When Heusler MnNi$_{2}$Sn is calculated with MACE-MPA-0 (machine-learned potential), the cell volume per atom is 14.0 Å3/atom. In experiments on MnNi2Sn (Fm-3m), the volume is 13.85 Å³/atom (diffraction).
We ran DFT (PBEsol) on hexagonal Au$_{3}$In in #187 and found that its cell volume per atom is 18.2 Å3/atom. In the lab, Au3In (Pmmn) shows a volume of 17.98 Å³/atom (diffraction).
We ran DFT (PBEsol) on orthorhombic O$_{4}$SiSn in #44 (remark: doubtful) and found that its theoretical minimum direct energy gap is 2.781 eV.
We ran SevenNet-l3i5 (machine-learned potential) on monoclinic Al$_{2}$N$_{7}$Sc$_{5}$ in #12 and found that its cell volume per atom is 10.7 Å3/atom.
We ran PET-OMat-S (machine-learned potential) on tetragonal CuInSn in #107 and found that its cell volume per atom is 21.4 Å3/atom.
We ran DFT (PBEsol) on orthorhombic NbO$_{4}$Ru in #65 (biaxially strained by +2% in the (001) plane, cell otherwise fixed) and found that its mean NN distance is 2.020 Å, its shortest bond length from Nb to its first coordination sphere is 2.016 Å and its distance from Nb to its farthest first-shell neighbor is 2.028 Å.
When NiAs-type nickel monosulfide (biaxially strained by +2% in the (0001) plane, cell otherwise fixed) is calculated with DFT-LDA, the density of states within about 0.2 eV of the Fermi energy is 0.631 states/eV per atom, the avg. Fermi velocity v$_{F}$ is 3.685 10⁵ m/s and the strain energy per atom is 11.18 meV atom⁻¹.
We ran DFT (PBE) on W3Ta3Co7 in R3m and found that its density of states within about 0.4 eV of the Fermi energy is 1.139 states/eV per atom.
We ran optB88-vdW on graphite (C) in P63/mmc and found that its lowest zone-center optical phonon frequency (negative if imaginary) is 60.40 cm⁻¹.
When cubic Cu$_{3}$N (copper(I) nitride) in #221 is calculated with HSE06 hybrid DFT, the theoretical band gap is 0.89 eV. Experimentally, it has a band gap of 1.75 eV.
When cubic Ba$_{2}$O$_{6}$PbZr in #225 is calculated with r2SCAN meta-GGA, the E$_{form}$ is -2.77 eV/atom.
We ran PBEsol+U on rhombohedral AlGaLu$_{2}$O$_{6}$ in #146 and found that its reciprocal of the direction-averaged inverse hole effective mass is 2.323 m₀.